First-principles data

MACE-MPA-0+D3(BJ) (machine-learned potential) run on LuInAl2O6 [Cm, no. 8] finished: average volume per atom = 12.1 Å^3/atom
CHGNet 0.3.0 (machine-learned potential) run on GeSi7 [Amm2, no. 38], +1% axial strain in the [001] direction finished: average volume per atom = 20.9 Å^3/atom
PBE run on V2CO [P4/mmm] (remark: not the ground state) finished: average volume per atom = 9.2 Å^3/atom
PET-MAD-S 1.6 (machine-learned potential) run on NbVO5 [Cm, no. 8], biaxial ε_∥ = -2.4%, (001) plane finished: average volume per atom = 13.0 Å^3/atom
PBEsol run on GaScSi2O7 [C2] finished: average volume per atom = 10.9 Å^3/atom
PBEsol run on Mg2TiSiO6 [R3, no. 146] finished: average volume per atom = 9.5 Å^3/atom
PET-OMat-S (machine-learned potential) run on YCo3 [R-3m, no. 166], biaxial ε_∥ = -1.6%, (0001) plane finished: average volume per atom = 14.1 Å^3/atom [experiment: unstrained YCo3 (R-3m): volume = 14.79 Å³/atom (diffraction)]
vdW-DF-cx run on In3GaSe3S [P3m1, no. 156], biaxial ε_∥ = +2.4%, (0001) plane finished: average volume per atom = 28.2 Å^3/atom